First-principles data

compound	symmetry	case	theory	remark	result	measured
LiCAF (LiCAF)	-	+1.5% biaxial strain in the (0001) plane, other dimensions held	GGA-PBEsol	-	calculated bandgap 7.58 eV	unstrained LiCaAlF6 (P-31c): optical gap = 11.07 eV (VUV absorption edge at 112 nm)
L12 MnZn3	-	-	GGA-PBE	not the ground state	second-order elastic constant C12 67.75 GPa; second-order elastic constant C44 69.68 GPa; maximum spin magnetic moment on a single atom 2.897 μB; polycrystalline Poisson's ratio ν (Hill average) 0.266; isotropic aggregate VP 4.443 km s⁻¹; transverse wave speed cT in a polycrystalline solid 2.511 km s⁻¹	MnZn3 (α): ordered moment = 2.5 μB (for Mn, neutron diffraction)
InAlAs2	P3m1, #156	-	GGA-PBEsol	-	atomic volume 25.4 Å3/atom	-
BaPO3	P21/c	-	GGA-PBEsol	-	calculated minimum direct band gap 5.220 eV	-
Ba3SrSn4O12	Pmm2, #25	+2.4% uniaxial strain along [100], other dimensions held	MACE-MPA-0 (machine-learned potential)	-	strain energy per atom 5.944 meV/atom; uniaxial tensile stress (negative in compression) 5.358 GPa	-
Y3Pd4	R-3	at 1 GPa	r2SCAN meta-GGA	-	atomic volume 20.4 Å3/atom	-
Ge5SSeTe3	Cm, #8	+2% uniaxial strain along [010]	GGA-PBE	-	calculated minimum direct band gap 0.619 eV	-
Zr2GeSiO8	P3, #143	+1.5% uniaxial strain along [11-20], other dimensions held	HSE06@PBE	-	calculated minimum direct band gap 6.288 eV	-
rutile-type iridium oxide	-	+0.75% biaxial strain in the (001) plane	GGA-PBEsol	-	atomic volume 10.7 Å3/atom	unstrained IrO2 (P42/mnm): volume = 10.68 Å³/atom (diffraction)
Cs2SeBr6 (cesium hexabromoselenate)	Fm-3m, #225	-1.2% uniaxial strain along [111]	GGA-PBEsol	-	atomic volume 33.6 Å3/atom	-
AlNO4	P2_1, #4	-	GGA-PBEsol	-	total (electronic + ionic) dielectric constant 6.3	-
Li2MnCoP2	P-4m2, #115	-1% biaxial strain in the (001) plane	GGA-PBEsol	-	atomic volume 13.0 Å3/atom	-
Fe2O3 (ferric oxide)	R-3c, #167	-	rigid-ion Morse (force field)	-	atomic volume 9.5 Å3/atom	volume = 10.09 Å³/atom (diffraction)
SnSi4C5	I-4m2, #119	at 5 GPa	GFN1-xTB (tight binding)	-	atomic volume 11.4 Å3/atom	-
MgZnO2	P3m1, #156	+3.6% uniaxial strain along [0001]	GGA-PBE	-	min. optical phonon freq. at Γ (imag. as negative) 125.8 cm-1; relative permittivity εr (electronic contribution, averaged over directions) 3.790	-
Pt2Cu3Al5	P4/mmm	-	GGA-PBE	-	a 3.143 Å; lattice constant c 14.19 Å; density ρ 8.478 g cm⁻³; average nearest-neighbor distance ⟨dNN⟩ 2.622 Å; minimum first-shell distance around Pt 2.642 Å; largest Pt–ligand distance in the first coordination shell 3.143 Å	-